Simulation summary

[PBEsol] Ni₃Ag₃Ga₂ (Pmmm): density of states within about 0.2 eV of the Fermi energy = 0.424 states/eV per atom, shear modulus (VRH average) = 52.33 GPa, isotropic Young's modulus in the Voigt–Reuss–Hill (VRH) scheme = 140.9 GPa, Poisson's ratio (Voigt–Reuss–Hill average) = 0.347, isotropic aggregate VP = 4.772 km s⁻¹, transverse elastic wave velocity in the polycrystal = 2.311 km s⁻¹
[PET-OMat-S (machine-learned potential)] hexagonal NiSe: V/N = 15 Å3/atom [experiment: volume 15.51 Å³/atom (diffraction)]
[r²SCAN] Hf2PdN (Cmcm): V/N = 15 Å3/atom
[optB86b-vdW] BaPbTa2O6 (P4/mmm): density of states within about 0.2 eV of the Fermi energy = 0.347 states/eV per atom
[HSE06] Zn3PdGa2Al3 (P-62m): minimum optical phonon frequency ω_min at the Γ point (imaginary modes negative) = 57.63 cm-1
[r²SCAN] Ti2CuAl (Pmmm), +3% biaxial strain in the (001) plane: d_max from Al to its first coordination shell = 2.956 Å, relative change in the (001) interplanar spacing = -1.966 %
[LDA] ζ′-Au₅Sn, -4.5% biaxial strain in the (11-20) plane: density of states within about 0.2 eV of the Fermi energy = 0.301 states/eV per atom
[PBEsol] Ba₃Ni₂O₆ (I4/mmm): E_form = -1.9 eV atom⁻¹
[vdW-DF] CrP₂ (P-6m2) (remark: without LO-TO splitting): top zone-centre optical mode = 497 cm-1
[PBEsol] Ag₃P₁₁ (Cm), +2% biaxial strain in the (100) plane: absorption edge at α = 10 μm⁻¹ = 1.679 eV, spectral reflectance at 589 nm = 42.90 %, RI at 589 nm = 4.418, 589 nm extinction coefficient = 1.263, RI at 193 nm = 1.694, 193 nm extinction coefficient = 2.297
[PBEsol] PbSn₄S₅ (R-3m), +1.2% uniaxial strain along [0001]: average Poisson strain = -0.422 %
[r2SCAN+D3(BJ)-ATM+SOC] WAl₄ (I4/m): density of states within about 0.2 eV of the Fermi energy = 0.461 states/eV per atom
[PBEsol+SOC] FeNi (P4/mmm), on the lattice of FePt: density of states within about 0.2 eV of the Fermi energy = 0.867 states/eV per atom, largest on-site spin moment = 2.872 μ_B, largest absolute orbital contribution to an atom's magnetic moment = 0.072 μ_B [experiment: unstrained Fe0.5Ni0.5 (alloy, Fm-3m): ordered moment 2.6 μB (for Fe, neutron diffraction and magnetometry)]
[r²SCAN] Hf3ZrFe4 (P4/mmm), +3.38% shear strain between [110] and [001]: mean NN distance = 2.660 Å, smallest first-neighbour distance of zirconium = 2.677 Å, d_max from Zr to its first coordination shell = 2.774 Å
[r2SCAN+rVV10] C₁₂H₄I₄O₂S₄ (P-1) (remark: doubtful): smallest first-neighbour distance of oxygen = 1.239 Å, d_max from O to its first coordination shell = 1.239 Å
[rSCAN] Cd₃GeTe₄ (Pm-3m): density of states within about 0.2 eV of the Fermi energy = 0.278 states/eV per atom
[r2SCAN+rVV10] SiC₂N₄ (Pn-3m), +1.2% biaxial strain in the (111) plane: median of the optical transition energies = 6.782 eV, strain energy Es = -0.613 meV atom⁻¹, average in-plane stress (tensile positive) = -0.711 GPa
[SevenNet-0 (machine-learned potential)] tI16-B₂CO: E_form = -0.8 eV atom⁻¹
[rev-vdW-DF2] Zr3Te2 (I4/mmm), +1.5% biaxial strain in the (001) plane: calculated bandgap = 0.0 eV
[PET-MAD-S 1.6 (machine-learned potential)] Ti₂WC₂ (P4/mbm): minimum optical phonon frequency ω_min at the Γ point (imaginary modes negative) = 161.2 cm-1
[r²SCAN] In₃GaP₃Sb (Cm): V/N = 26 Å3/atom
[LDA] Au₃Ge (Imm2): V/N = 17 Å3/atom
[PBEsol] CrIr₃ (Pm-3m): net magnetic moment μ = 0.3 μB per atom
[HSE06] KCdCrBr₆ (P312), -1% biaxial strain in the (0001) plane: relative change in the (0001) interplanar spacing = 1.637 %